Calculated properties

K4AgCl5 (I4), (100) surface, 19.1 Å film | r2SCAN+D4 | electron affinity (EA) 1.9 eV
Zn₃CdSe₂Te₂ (010) (Cm), 8.4 Å film | HISS | electron affinity (EA) 3.4 eV
IrCa₄O₆ (R-3c) | r2SCAN0 | calculated width of the largest electronic gap close to E_F 2.684 eV | largest atomic spin magnetic moment 0.710 μ_B [experiment: ordered moment = 0.42 μB (for Ir, taking the moments' arrangement from a calculation, at 4 K, by neutron diffraction, on a powder)]
Al2Se3 (I41md), neutral Al vacancy, 30-atom cell, Al-rich | DFT-LDA (remark: doubtful: it includes the strain energy of another functional's geometry) | formation enthalpy 3.5 eV
SnZnPdIr (I-4m2), neutral Zn antisite on the Ir site, 32-atom cell, from the pure elements | r2SCAN+D3(BJ) | formation enthalpy 1.3 eV
orthorhombic TaLaO₄, Se substituting for O (site 4 of 4), 12.5% Se | r2SCAN+D3(BJ)-ATM | calculated width of the largest electronic gap close to E_F 2.281 eV | calculated HOMO-LUMO gap 2.281 eV
Sn₂Al₃PtCa₃, (10-10) slab, about 12 Å thick (on the ordered crystal's own axes), with Li for the outermost Ca | r2SCAN meta-GGA | WF 4.3 eV
Mg4In3 (P63/m), (0001) surface, 7.9 Å film | HISS | calculated band-gap energy 0.0 eV
SnClBr (Pnma), neutral Sn-site vacancy, 24-atom cell | HSE06 hybrid DFT | calculated width of the largest electronic gap close to E_F 2.289 eV | calculated HOMO-LUMO gap 2.289 eV
NbW₂TiO₈ (100) (Cmm2), 10.1 Å film | HSE06 hybrid DFT (remark: doubtful: it includes the strain energy of another functional's geometry) | surface energy per unit area 1.1 J/m²
SnBa₃N (P6₃/mmc) | r2SCAN-L | density of states within about 0.2 eV of the Fermi energy 0.989 states/eV per atom
TaWMo2C4 (P3m1), (11-20) surface, 4.4 Å film | DFT-LDA (remark: doubtful: it includes the strain energy of another functional's geometry) | surface energy per unit area 3.9 J/m²
MoTaSe₃Te (Cm) | MACE-MPA-0 (machine-learned potential) (remark: doubtful: it includes the strain energy of another functional's geometry) | ΔE_f -0.6 eV atom⁻¹
PtSbAs (001) (P2₁3), 9.3 Å film | r2SCAN meta-GGA | calculated band-gap energy 0.0 eV
SrTaNO2 (I4cm), S substituting for N, 1 in 8 | GGA-PBEsol | calculated width of the largest electronic gap close to E_F 1.306 eV | calculated HOMO-LUMO gap 0.000 eV [experiment: undoped SrTaNO2 (I4/mcm): band gap = 2.1 eV]
CsO₃Br (R3m), Se substituting for Br, 1 in 9 | DD-r2SCANH (remark: doubtful) | calculated width of the largest electronic gap close to E_F 4.777 eV